Calculated properties

Q: What does PBE give for B2 GaCo?
A: The volume is 12 Å^3/atom.
Measurements on it find a volume of 11.98 Å³/atom (diffraction).

Q: What does MACE-MPA-0 (machine-learned potential) give for monoclinic GeTi<sub>2</sub>O<sub>6</sub> [#5]?
A: The incompressibility is 19 GPa.

Q: What does revTPSS give for trigonal Nb<sub>5</sub>ZrCN<sub>5</sub> [#156] (P = 8 GPa)?
A: The DOS within ~0.4 eV of E<sub>F</sub> is 0.401 states/eV per atom.

Task: estimate the r²SCAN result for hexagonal MoTiN<sub>2</sub> [#187].
Answer: a-axis lattice constant 2.969 Å, length of lattice vector c 10.35 Å, volumetric mass density 7.220 g/cm^3, mean nearest-neighbor separation 2.126 Å, shortest center-to-vertex distance in the Mo coordination polyhedron 2.167 Å and distance from Mo to its farthest first-shell neighbor 2.196 Å